With PET-OMAD-S (machine-learned potential), we obtain for HfPtPd2Ge2 (P2/m) an average volume per atom of 15.9 Å³/atom.
Calculations on Au1 Bi1 H1 N1 (No. 160) with rev-vdW-DF2 yield an average volume per atom of 16.0 Å³/atom.
Calculations on Hf3 O8 W1 (No. 65) (biaxially strained by -1% in the (001) plane) with PET-MAD-S 1.6 (machine-learned potential) yield an average volume per atom of 12.2 Å³/atom.
Calculations on h-BN (No. 194) (biaxially strained by -0.75% in the (0001) plane) with LDA yield an average volume per atom of 8.6 Å³/atom. When unstrained BN (P63/mmc) is measured, the volume is 9.04 Å³/atom (diffraction).